Simulation summary

r²SCAN+rVV10 gives RhV$_2$S$_6$ (space group C2/m, monoclinic) a formation energy of -0.77 eV atom⁻¹. r²SCAN+rVV10 gives α-SnSe (space group Pnma, orthorhombic) a shear elastic modulus of 19.5 GPa, a Young modulus of 48.4 GPa, a Poisson's ratio of 0.24, a volumetric mass density of 6.04 g/cm^3, a bulk modulus of 29.1 GPa and a universal anisotropy of 1.7. Experiment gives it a shear modulus of 16 GPa (α), a Young's modulus of 26.4 GPa (ultrasonic pulse echo), a Poisson's ratio of 0.37 (ultrasonic pulse echo), a density of 6.179 g/cm³ (273 K) and a bulk modulus of 39.8 GPa (GeS-type orthorhombic (Phase I), powder, 300 K, EOS fit to synchrotron XRD P-V data). r²SCAN predicts that La3ZnSi3 (space group Imm2) has a La 5d partial density of states at the Fermi level per eV per La atom of 0.70, a La 4f partial density of states at the Fermi level per eV per La atom of 0.059, a Zn 3d partial density of states at the Fermi level per eV per Zn atom of 0.010 and a Si 3p partial density of states at the Fermi level per eV per Si atom of 0.099. HSE06 gives CsLiMnCl$_4$ (space group P2$_1$/m, monoclinic) a computed bandgap energy of 5.48 eV. r²SCAN+U gives Li$_2$NiO$_3$ (space group C2/m, monoclinic) an average Bader charge of Li of 0.90 e, an average Bader charge of Ni of 1.54 e and an average Bader charge of O of -1.11 e. r²SCAN+rVV10 predicts that C$_{14}$H$_{14}$CuN$_4$O$_6$ (space group P$\bar{1}$, triclinic) has a C–H nearest-neighbor distance of 1.08 Å, a C–N nearest-neighbor distance of 1.16 Å, a C–O nearest-neighbor distance of 1.24 Å, a first-neighbor distance r(C–C) of 1.40 Å and a Cu–O nearest-neighbor distance of 1.95 Å. r²SCAN+U gives Fe$_4$B$_6$O$_{12}$S (space group Cm, monoclinic) a formation energy of -2.21 eV atom⁻¹. r²SCAN gives YCuSi (space group I41md) an interband ε$_2$ at 0.5 eV of 24, an interband ε$_2$ at 0.75 eV of 21, an interband ε$_2$ at 1 eV of 37, an interband ε$_2$ at 1.25 eV of 34, an interband ε$_2$ at 1.5 eV of 20 and an interband ε$_2$ at 2 eV of 7.0.